DFT (r2SCAN) gives zinc indium oxide (Zn2In2O5) in R3m a cell volume per atom of 12.9 Å³ per atom. vdW-DF3-opt1 predicts that lead cadmium telluride (PbCdTe2) in P3m1 has a cell volume per atom of 33.2 Å³ per atom. DFT (r2SCAN) gives the Ta-Pt compound Ta2Pt3 in I4/mmm a cell volume per atom of 16.0 Å³ per atom. DFT (PBEsol) predicts that the Sc-Pt-Sn compound ScPtSn in P63mc has a cell volume per atom of 19.5 Å³ per atom. Measurements on ScPtSn (P-62c) find a volume of 19.13 Å³/atom (diffraction). r2SCAN-L predicts that lithium lanthanum telluride (LiLaTe2) in R-3m has a cell volume per atom of 31.7 Å³ per atom. hybrid DFT (HSE06) predicts that the Hf-Sn compound Hf2Sn in Cmmm has a cell volume per atom of 21.6 Å³ per atom. WC gives strontium palladium copper arsenide (Sr2PdCuAs2) in P-6m2 a cell volume per atom of 22.6 Å³ per atom. DFT (r2SCAN) predicts that the Hf-Ta-Nb-Al compound Hf6TaNbAl4 in C2/m has a cell volume per atom of 19.0 Å³ per atom. DFT (PBEsol) predicts that tungsten ruthenium nitride (WRuN) in P2/m has a cell volume per atom of 11.4 Å³ per atom. DFT (PBEsol) predicts that Co2Ni3Ag in P4/mmm (+0.75% biaxial strain in the (001) plane) has a cell volume per atom of 11.5 Å³ per atom. PET-OMAD-S (machine-learned potential) gives B-tantala (at 6 GPa) a cell volume per atom of 11.4 Å³ per atom. When Ta2O5 (Pmmm) at ambient pressure is measured, the volume is 12.73 Å³/atom (diffraction). PET-OMat-S (machine-learned potential) predicts that cobalt palladium silicide (CoPdSi2) in Pmc21 has a cell volume per atom of 13.3 Å³ per atom. SevenNet-0 (machine-learned potential) gives the Zr-Co-Al compound ZrCo3Al2 in P4/mmm a cell volume per atom of 13.3 Å³ per atom. mBEEF predicts that CsLiH2 in R3m has a cell volume per atom of 20.3 Å³ per atom. GFN1-xTB (tight binding) predicts that Ge5C in Imm2 has a cell volume per atom of 20.0 Å³ per atom. hybrid DFT (HSE06) gives strontium cadmium mercury arsenide (Sr4CdHgAs4) in Cm a cell volume per atom of 29.0 Å³ per atom. PET-OMAD-S (machine-learned potential) predicts that CsAgC2 in C2/m has a cell volume per atom of 29.4 Å³ per atom. DFT (r2SCAN) predicts that BeZn2CdS4 in P-42m has a cell volume per atom of 19.5 Å³ per atom. MACE-MPA-0 (machine-learned potential) predicts that SrZnPtO4 in P2/m has a cell volume per atom of 14.2 Å³ per atom. DFT (PBEsol) predicts that wurtzite MgTe in P63mc has a cell volume per atom of 33.4 Å³ per atom. Measurements on it find a volume of 33.00 Å³/atom (diffraction). DFT (r2SCAN) predicts that Mg2LaTaO6 in C2/m has a cell volume per atom of 13.4 Å³ per atom. PBEsol+D3(BJ) gives Ag5BrI4 in I4/mmm a cell volume per atom of 25.3 Å³ per atom. DFT (LDA) predicts that magnesium mercury telluride (MgHg3Te4) in I-42m has a cell volume per atom of 32.9 Å³ per atom. BEEF-vdW predicts that rubidium lithium bismuth antimonide (Rb4Li2BiSb) in Amm2 has a cell volume per atom of 42.7 Å³ per atom.